DFT results

PET-OMat-S+D3(BJ) (machine-learned potential) run on tetragonal Na₂GeMoN₄ (#82), uniaxial [001] strain of -1.6% finished: mean atomic volume = 14.0 Å³/atom
PET-OMAD-S (machine-learned potential) run on tetragonal ordered InP₀.₈Sb₀.₂ (#119), (001) plane strained biaxially by -2% finished: mean atomic volume = 26.6 Å³/atom
r2SCAN+SOC run on orthorhombic LaAgAuSi₂ (#22) finished: mean atomic volume = 19.5 Å³/atom
hybrid DFT (HSE06) run on rhombohedral IrAl₄ (#166) finished: mean atomic volume = 15.3 Å³/atom
DFT (PBEsol) run on orthorhombic Cu₂CdTiS₂Se₂ (#42) finished: mean atomic volume = 21.0 Å³/atom
WC run on trigonal SbGa₃P₂As₂ (#156), at a pressure of 4 GPa finished: mean atomic volume = 22.7 Å³/atom
DFT (r2SCAN) run on tetragonal In₄Sb₃Se (#121) finished: mean atomic volume = 35.1 Å³/atom
r2SCAN+rVV10 run on cubic Lu₃AlO (#221) finished: mean atomic volume = 18.9 Å³/atom
r2SCANh run on Cd3Be3Se4Te2 (P3m1) finished: mean atomic volume = 24.6 Å³/atom
MS-B86bl run on VTaNbC3 (P-3m1) finished: mean atomic volume = 10.4 Å³/atom
PET-OMAD-S (machine-learned potential) run on ScGaN2 (Cm) finished: mean atomic volume = 12.3 Å³/atom
DFT (r2SCAN) run on tetragonal ordered TiIn₀.₅Al₀.₅ (#119) finished: mean atomic volume = 17.7 Å³/atom
DFT (PBEsol) run on pilsenite (Bi4Te3) (R-3m) finished: mean atomic volume = 33.7 Å³/atom; vs observed: volume 34.22 Å³/atom (diffraction)
PET-OMat-S (machine-learned potential) run on tetragonal ZrV₅Sn₂ (#115) finished: mean atomic volume = 16.5 Å³/atom
BEEF-vdW run on rhombohedral GaS (#166) finished: mean atomic volume = 23.7 Å³/atom; vs observed: GaS (P63/mmc): volume 21.57 Å³/atom (diffraction)
MACE-MPA-0 (machine-learned potential) run on rhombohedral ordered ZnS₀.₅Se₀.₂₅Te₀.₂₅ (#160) finished: mean atomic volume = 19.0 Å³/atom